| Crystal | Symmetry | Case | Theory | Remark | Result | measured |
|---|---|---|---|---|---|---|
| ordered Ta0.2Nb0.8N | R-3m | - | PBE | - | formation energy per atom -1.0 eV per atom | - |
| PbBrI | R3m | -1.2% biaxial strain in the (0001) plane | rev-vdW-DF2 | - | strain energy per atom 0.981 meV/atom; mean in-plane stress (negative in compression) -0.323 GPa | - |
| TaRu3 | Pm-3m | uniaxial strain ε = +0.5% along [110] | LDA (VWN) | - | calculated electronic band gap 0.0 eV | - |
| vanadium diselenide (VSe2) | - | two-dimensional structure, isotropic in-plane strain of +0.8% | SevenNet-0 (machine-learned potential) | not the ground state | strain energy per atom 0.569 meV/atom; mean in-plane 2D stress (positive = tensile) 0.351 N/m | - |
| In2GeSiO7 | Cm | uniaxial strain ε = -2% along [100] | HSE06@PBE | - | calculated electronic band gap 4.2 eV | - |
| AlB3N4 | R3m | - | PBE | - | calculated electronic band gap 2.9 eV | - |
| MgCuZn | Imma | -0.8% biaxial strain in the (001) plane | PET-MAD-S 1.6 (machine-learned potential) | - | strain energy per atom 0.898 meV/atom; mean in-plane stress (negative in compression) -1.257 GPa | - |
| NiWNb2Mo4 | P4/mmm | (001) in-plane biaxial strain of +1% | PBE | - | density of states at the Fermi energy 1.268 states/eV per atom; mean in-plane stress (negative in compression) 3.435 GPa | - |
| Tm2FeSi2 | C2/m | - | PBE | - | volume per atom 18 Å³/atom | - |
| YSc2AlN4 | C2/m | - | PET-MAD-S 1.6 (machine-learned potential) | - | G_H 134.8 GPa; isotropic Young's modulus in the Voigt–Reuss–Hill (VRH) scheme 324.6 GPa | - |
| HfSiS | P4/nmm | (001) in-plane biaxial strain of +1% | PBEsol | - | unit-cell parameter a 3.538 Å; unit-cell edge length c 7.867 Å; calculated density 8.049 g/cc; ⟨d_NN⟩ 2.598 Å; minimum first-shell distance around Hf 2.647 Å; maximum first-shell bond length around hafnium 2.770 Å | unstrained HfSiS (tetragonal PbFCl type, P4/nmm): a = 3.52, c = 8 Å |
| SrAl2HfO6 | R32 | external pressure of 1.5 GPa | SevenNet-0 (machine-learned potential) | - | volume per atom 10 Å³/atom | - |
| HfTi2SiO8 | Pm | - | MACE-MPA-0 (machine-learned potential) | - | volume per atom 10 Å³/atom | - |
| rhombohedral LaAlO3 | R-3c | -1% biaxial strain in the (0001) plane | r²SCAN0 | - | calculated minimum direct band gap 6.636 eV | unstrained LaAlO3 (R-3c): band gap = 5.6 eV (single crystal, optical measurement) |
| SnSi4C5 | R3m | +1.2% biaxial strain in the (10-10) plane | GFN1-xTB (tight binding) | - | strain energy per atom 4.471 meV/atom; mean in-plane stress (negative in compression) 5.032 GPa | - |
| CoAl7 | P-6m2 | - | EAM (force field) | doubtful: it relaxed to a cell whose proportions differ from the given one's by over 8%; without LO-TO splitting | highest optical phonon frequency at Γ 299 cm^-1 | - |
| NbRhCoAg | Pmmm | - | WC | - | density of states within about 0.2 eV of the Fermi energy 0.245 states/eV per atom; mean magnitude of the group velocity on the Fermi surface 3.768 10⁵ m/s | - |
| 2H-LiNbS2 | P63/mmc | uniaxial strain ε = -2.4% along [11-20] | HSE06 | - | calculated minimum direct band gap 2.197 eV | - |
| CdSnCl4 | C2/m | fixed PbSnCl4 cell | WC | - | effective mass of electrons 0.93 m_0 | - |
| MnNiAsBr | P3m1 | - | PBEsol | - | magnetization M 0.7 μ_B/atom | - |
| LaLuGa2O6 | I-42m | - | SevenNet-l3i5 (machine-learned potential) | - | volume per atom 11 Å³/atom | - |
| nickel selenide (NiSe) | P42/mmc | uniaxial strain ε = +3% along [001] | r2SCAN | - | volume per atom 19 Å³/atom | unstrained NiSe (P63/mmc): volume = 15.55 Å³/atom (diffraction) |
| CoNiAl2 | Pmm2 | uniaxial strain ε = +1% along [001] | PET-MAD-S 1.6 (machine-learned potential) | - | strain energy per atom 0.590 meV/atom; σ_uniaxial (tensile > 0) 1.529 GPa | - |
| boron nitride (BN) | Fmm2 | uniaxial strain ε = -3% along [010] | rev-vdW-DF2 | - | wavenumber of the lowest-lying optical phonon at the Brillouin zone centre (negative if imaginary) 737.3 cm^-1 | - |